Computed values

DFT (r2SCAN) run on titanium niobium vanadium nitride Ti3Nb2VN6 (Amm2, orthorhombic) finished: volume = 9.8 Å³ per atom
WC run on CoGa3 intermetallic (P4_2/mnm, tetragonal) finished: D(E) averaged from about 0.4 eV below to about 0.4 eV above EF = 0.400 states/eV per atom
WC run on AuAg2Pd3 intermetallic (Amm2, orthorhombic) finished: volume = 15.8 Å³ per atom
PET-OMat-S (machine-learned potential) run on HfZr2Zn intermetallic (Fm-3m, cubic) finished: elastic tensor component C11 = 81.31 GPa, elastic tensor component C12 = 94.29 GPa, elastic tensor component C44 = 65.56 GPa
r2SCAN+rVV10 run on SnWS2Se2 (P3m1) (remark: doubtful: it includes the strain energy of another functional's geometry) finished: ΔHf = -0.39 eV atom⁻¹
DFT (PBE) run on CaFe4Sb12 (Im-3) (remark: doubtful) finished: D(E) averaged from about 0.4 eV below to about 0.4 eV above EF = 0.530 states/eV per atom, spin polarization around the Fermi energy = -60.88 %
MACE-MPA-0 (machine-learned potential) run on MoFe2Al (I4/mmm), +2.25% biaxial strain in the (001) plane, other dimensions held (remark: doubtful) finished: strain-induced change in total energy = 16.61 meV/atom, average in-plane normal stress (+ tensile, − compressive) = 8.784 GPa
DFT (PBE) run on HfTiSiGeO8 (Imm2, orthorhombic) (remark: doubtful: it includes the strain energy of another functional's geometry) finished: ΔHf = -2.58 eV atom⁻¹
PET-OMat-S (machine-learned potential) run on chromium disilicide (I4/mmm, tetragonal) finished: Debye temperature (elastic) = 814.6 K [experimental value: CrSi2 (P6222): Debye temperature 793 K (single crystal, from elastic constants, from the single-crystal elastic constants of Nakamura)]
DFT (LDA) run on In3GaTe4 (I422) (remark: without LO-TO splitting) finished: highest phonon wavenumber at q = 0 (without LO–TO splitting) = 187 1/cm
optB88-vdW run on hexagonal tungsten disulfide, +3% (0001) biaxial strain finished: electron effective mass m* = 0.45 mₑ
rev-vdW-DF2 run on MoNbCN (P4/mmm, tetragonal) finished: D(E) averaged from about 0.2 eV below to about 0.2 eV above EF = 0.650 states/eV per atom, average vF = 5.140 10⁵ m/s
DFT (r2SCAN) run on manganese zinc titanium oxide MnZnTiO4 (P4_122, tetragonal) finished: magnetic moment = 0.00 μB per atom
DFT (PBEsol) run on iridium cobalt nickel silicide IrCoNi2Si8 (R3m, rhombohedral), at a pressure of 6 GPa finished: calculated electronic band gap = 0.00 eV
DFT (PBE) run on lead hafnium titanium oxide Pb2HfTiO6 (P4mm, tetragonal) finished: volume = 13.8 Å³ per atom
DFT (PBE) run on Sn2GeC (P-4m2, tetragonal), -2% (001) biaxial strain finished: D(E) averaged from about 0.2 eV below to about 0.2 eV above EF = 0.256 states/eV per atom, average vF = 3.997 10⁵ m/s, strain-induced change in total energy = 7.088 meV/atom, average in-plane normal stress (+ tensile, − compressive) = -2.250 GPa
DFT (PBE) run on Cu (Fm-3m) (remark: doubtful) finished: G_Hill = 52.19 GPa, Hill Young's modulus EH = 139.5 GPa, elastic tensor component C11 = 178.6 GPa, elastic tensor component C12 = 124.5 GPa, elastic tensor component C44 = 80.86 GPa, polycrystalline Poisson's ratio ν (Hill average) = 0.337 [experimental value: shear modulus 48 GPa (polycrystal, 293 K), Young's modulus 120 GPa (hard drawn), C11 168.4 GPa (fcc), C12 123.9 GPa (single crystal, 298 K), C44 75.7 GPa (single crystal, 298 K), Poisson's ratio 0.35 (fcc, 293 K)]
DFT (PBE) run on ruthenium palladium nickel germanide RuPdNi2Ge4 (Pm, monoclinic), +1.5% (100) biaxial strain finished: lattice parameter along the a axis = 5.638 Å, unit-cell parameter b = 3.330 Å, c-axis length = 6.401 Å, crystal density = 8.502 g/cm^3, ⟨dNN⟩ = 2.439 Å, minimum first-shell coordination distance d_min of Ru = 2.395 Å
rVV10 run on VBN2 (P-6m2, hexagonal) (remark: not the ground state; doubtful) finished: largest single-site spin moment (m_max) = 0.845 μ_B
DFT (r2SCAN) run on Ca3SiS (P3m1, trigonal) finished: ΔHf = -0.95 eV atom⁻¹
PBE+U run on hafnium germanate (P-4m2, tetragonal) finished: volume = 10.9 Å³ per atom [experimental value: HfGeO4 (I41/a): volume 10.34 Å³/atom (diffraction)]
DFT (PBEsol) run on cubic perovskite SRO, at a pressure of 5 GPa (remark: doubtful) finished: magnetic moment = 0.24 μB per atom [experimental value: SrRuO3 (orthorhombic perovskite, Pnma) at ambient pressure: saturation moment per atom 0.28 μB]
r2SCAN+rVV10 run on Ta2O5 (Cmmm), +1% biaxial strain in the (100) plane finished: volume = 14.0 Å³ per atom [experimental value: unstrained Ta2O5 (Pmmm): volume 12.73 Å³/atom (diffraction)]
rev-vdW-DF2 run on W2Mo2Se3Te5 (P3m1, trigonal), +2% uniaxial strain parallel to [0001] finished: hole effective mass (harmonic mean over directions) = 0.770 mₑ, strain-induced change in total energy = 1.068 meV/atom, uniaxial stress σ (positive in tension) = 0.778 GPa